AM05 gives tetragonal CoMnVSc (P4mm, #99) (remark: doubtful: it includes the strain energy of another functional's geometry) an energy of formation of -0.16 eV/atom.
GGA-PBEsol gives cubic AlB3N4 (P-43m, #215) a highest zone-centre vibration of the computed cell of 1019 cm⁻¹ and an energy of mixing from BN and AlN in the F-43m structure of 299.8 meV/atom.
GGA-PBE predicts that triclinic TiGe3As4O2 (P1, #1) has an energy of formation of -0.51 eV/atom.
GGA-PBE gives the Sr_Y defect (10-fold site) in hexagonal Y4As2S3 (P-6m2, #187) (1/12 substitution) (remark: doubtful: it includes the strain energy of another functional's geometry) a substitution energy of 1.02 eV.
DFT-LDA predicts that a two-dimensional (2D) nanosheet of 1T-tantalum disulfide (P-3m1, #164) (4 layers thick) has a density of states within about 0.2 eV of the Fermi level of 0.486 states/eV per atom.
DFT-LDA predicts that a (100)-oriented tetragonal NiCoHfSi2 surface (I-4m2, #119) (5.6 Å thick film) (remark: doubtful: it includes the strain energy of another functional's geometry) has a surface energy of 2.91 J/m2.
GGA-PBEsol gives orthorhombic Ti2VTaO8 (Immm, #71) a net moment of 0.17 μB/atom.
r2SCAN meta-GGA predicts that a (100)-oriented tetragonal Ta3B2 surface (P4/mbm, #127) (6.2 Å thick film) (remark: doubtful: it includes the strain energy of another functional's geometry) has a surface energy of 3.47 J/m2.
GGA-PBEsol gives trigonal CoMnBa2O6 (P-3m1, #164) (remark: doubtful: the cell and its end members may not have kept one structure) an energy of mixing from BaCoO3 and BaMnO3 in the P63/mmc structure of -19.16 meV/atom.
GGA-PBE gives a (11-20)-oriented trigonal Co2Rh surface (P-3m1, #164) (6.5 Å thick film) a density of states within about 0.2 eV of the Fermi level of 1.316 states/eV per atom, a spin polarisation near the Fermi level of -47.66 % and a largest spin moment on one atom of 1.930 μB.
r2SCAN+rVV10 predicts that a (110)-oriented tetragonal zircon bismuth vanadate surface (7.7 Å thick film) has an ionization energy of 7.72 eV.
MACE-MPA-0 (machine-learned potential) gives monoclinic Hg3O2Cl2 (P21/c, #14) a volume of 20.9 Å³/atom. Measurements on it find a volume of 19.60 Å³/atom (diffraction).
WC gives trigonal GaAl5P6 (P31m, #157) (remark: doubtful: it includes the strain energy of another functional's geometry) an energy of mixing from GaP and AlP in the P63mc structure of 1.349 meV/atom.
HSE03 predicts that a two-dimensional (2D) nanosheet of monoclinic Sn4S3Se5 (Pm, #6) (2 layers thick) (remark: doubtful) has an electron affinity of 5.08 eV.
RPBE gives a sheet of W4TeS7 (remark: doubtful: it includes the strain energy of another functional's geometry) an energy of formation of -0.53 eV/atom.
GW (G0W0 from PBE) gives chalcopyrite NaPN2 (I-42d, #122) a calculated band gap of 6.48 eV.
DFT-LDA gives monoclinic WTa2CN2 (Pm, #6) a density of states within about 0.4 eV of the Fermi level of 0.165 states/eV per atom.
PBE0@PBE gives a (100)-oriented tetragonal GaLaBaO4 surface (I4mm, #107) (9.9 Å thick film) an electron affinity of 1.70 eV.
PBE+D3 predicts that the (11-20) surface of CSi3 (R3m) (3.4 Å film) has an electron affinity of 4.23 eV.
r2SCAN+D3(BJ) predicts that a (110)-oriented tetragonal barium peroxide surface (I4/mmm, #139) (16.0 Å thick film) has an electron affinity of 0.62 eV.
r2SCAN meta-GGA gives the (001) surface of orthorhombic distrontium cuprate (Sr2CuO3) (Immm, #71) (19.1 Å thick film) a work function of 2.19 eV.
r2SCAN+SOC predicts that a (11-20)-oriented rhombohedral CdPbTe2 surface (R-3m, #166) (6.5 Å thick film) (remark: doubtful: it includes the strain energy of another functional's geometry) has a surface energy of 0.35 J/m2.
GGA-PBEsol predicts that rhombohedral AuPd (R-3m, #166) has a mean Fermi velocity of 5.053 10⁵ m/s.
HSE06 hybrid DFT predicts that a sheet of BiSb3TeSe5 (remark: doubtful: it includes the strain energy of another functional's geometry) has an energy of mixing from BiSb3Te6 and BiSb3Se6 as such sheets of 18.02 meV/atom.
r2SCAN meta-GGA predicts that trigonal AlGa2In3As3N3 (P3m1, #156) has a density of states within about 0.4 eV of the Fermi level of 0.099 states/eV per atom.
GGA-PBE predicts that a neutral Co vacancy in KCoO2 (I-4) (32-atom cell) has a mean outward shift of the defect site's first shell of neighbours of 0.330 Å and a largest shift of a host atom of 0.426 Å.
HSE06@PBE gives a (100)-oriented orthorhombic AlGaN2 surface (Pmn21, #31) (9.5 Å thick film) an ionization energy of 6.76 eV.
r2SCAN meta-GGA gives the Y_Ta (q = 0) defect in M'-yttrium tantalate (cell size N_atoms = 24) a net spin moment of the cell of 2 μB and a largest spin moment on one atom of 0.527 μB.
r2SCAN meta-GGA predicts that the (11-20) surface of InGaPSb (P3m1) (6.4 Å film) (remark: doubtful: it includes the strain energy of another functional's geometry) has a surface energy of 0.35 J/m2.
vdW-DF-C09 predicts that the Co_V defect in hexagonal NbVS4 (P-6m2, #187) (1/4 substitution) (remark: doubtful: it includes the strain energy of another functional's geometry) has a substitution energy of 1.81 eV.
r2SCAN meta-GGA gives a (010)-oriented orthorhombic CoMnSi surface (Pnma, #62) (5.3 Å thick film) (remark: doubtful: it includes the strain energy of another functional's geometry) a surface energy of 2.27 J/m2.
RPBE predicts that tetragonal RuNiCo2Si8 (P4/mmm, #123) has a calculated band gap of 0.00 eV.